scheelite-type erbium vanadate, (001) slab
functional: r2SCAN+rVV10
remark: 4f levels left out
χ (semilocal DFT): 4.63 eV
ionization energy (IE) calculated with a semilocal XC functional: 7.68 eV

hexagonal BiPtBa (P-6m2)
functional: r2SCAN meta-GGA
calculated density: 9.55 g/cm3
decomposition energy ΔE<sub>d</sub> (compound minus competing phases): -10 meV/atom
crystal binding energy relative to isolated atoms: 4.22 eV per atom
Fermi-level density of states: 0.67 per eV per atom

cubic CsHgCl3 (Pm-3m)
functional: r2SCAN+rVV10
calculated density: 4.96 g/cm3
decomposition energy ΔE<sub>d</sub> (compound minus competing phases): 7 meV/atom
crystal binding energy relative to isolated atoms: 2.59 eV per atom
Fermi-level density of states: 0.04 per eV per atom

cubic aluminium antimonide, (211) slab
functional: r2SCAN+rVV10
remark: may be polar
γ<sub>surf</sub>: 1.02 J/m^2

α-PbO2-type germanium(IV) oxide, (021) slab
functional: r2SCAN+rVV10
remark: about 0.6 eV less on a face of like energy
χ (semilocal DFT): 5.91 eV
ionization energy (IE) calculated with a semilocal XC functional: 8.80 eV

triclinic V<sub>3</sub>CeCa<sub>3</sub>NaO<sub>13</sub> (P1)
functional: r2SCAN+U
V/N: 13.4 Å3/atom

tetragonal AlBeZnLiS<sub>4</sub> (I-4)
functional: DD-r2SCANH with spin-orbit coupling
DD-r2SCANH minimum direct gap minus fundamental gap: 0.00 eV

tetragonal WTi<sub>2</sub>O (P4/nmm)
functional: r2SCAN meta-GGA
E<sub>f</sub>: -1.40 eV per atom

tetragonal Nb<sub>5</sub>Ti<sub>2</sub>Rb<sub>2</sub>O<sub>10</sub> (I4/mmm)
functional: r2SCAN meta-GGA
V/N: 14.1 Å3/atom

orthorhombic GaRb<sub>2</sub>O<sub>2</sub>F (Pna2<sub>1</sub>)
functional: r2SCAN meta-GGA
G-modulus: 14 GPa
E-modulus: 37 GPa

pyrochlore V<sub>2</sub>Er<sub>2</sub>O<sub>7</sub>, (331) slab
functional: r2SCAN meta-GGA
γ<sub>surf</sub>: 1.11 J/m^2

GaV4S8 (F-43m)
functional: r2SCAN meta-GGA
V/N: 17.6 Å3/atom
expt.: volume 17.34 Å³/atom (diffraction)

MoReC (P63mc)
functional: r2SCAN meta-GGA
G-modulus: 154 GPa
E-modulus: 404 GPa

cubic Ni<sub>16</sub>Sm<sub>6</sub>Si<sub>7</sub> (Fm-3m)
functional: r2SCAN meta-GGA
remark: 4f moments left out; the magnetic order is undecided
magnetic moment per atom: 0.11 μB/atom

rhombohedral Cd<sub>3</sub>BO<sub>3</sub>N (R3m)
functional: DD-r2SCANH with spin-orbit coupling
DD-r2SCANH minimum direct gap minus fundamental gap: 1.27 eV

LaIrIn (Pnma)
functional: r2SCAN meta-GGA
calculated bandgap energy: 0.00 eV

Y2Se3 (Ia-3)
functional: r2SCAN meta-GGA
G-modulus: 23 GPa
E-modulus: 61 GPa

tetragonal SnIn<sub>2</sub>MgAs<sub>4</sub> (I-42m), (103) slab
functional: r2SCAN+rVV10
γ<sub>surf</sub>: 0.79 J/m^2

α-Ti<sub>3</sub>Na<sub>2</sub>Cl<sub>8</sub>
functional: r2SCAN+U
remark: the magnetic order is undecided
maximum local magnetic moment: 1.57 μ_B
magnetisation μ<sub>0M</sub>: 0.07 T
energy of the lowest non-ferromagnetic order relative to the ferromagnetic state: -17 meV per magnetic atom

LiY7Ir16O48 (P31m)
functional: r2SCAN meta-GGA
remark: the magnetic order is undecided
magnetic moment per atom: 0.03 μB/atom

K3TlTaO3F3 (I4mm)
functional: DD-r2SCANH with spin-orbit coupling
calculated bandgap energy: 5.36 eV

rhombohedral MoY<sub>6</sub>H<sub>6</sub>O<sub>6</sub> (R-3)
functional: r2SCAN+rVV10
average electron effective mass: 1.03 mₑ

LiScS2 (Pmmn)
functional: r2SCAN+rVV10
bulk modulus B<sub>0</sub>: 61 GPa

orthorhombic GaTl<sub>2</sub>Cl<sub>9</sub> (C222<sub>1</sub>)
functional: G0W0 from r2SCAN
calculated G0W0 band gap: 3.77 eV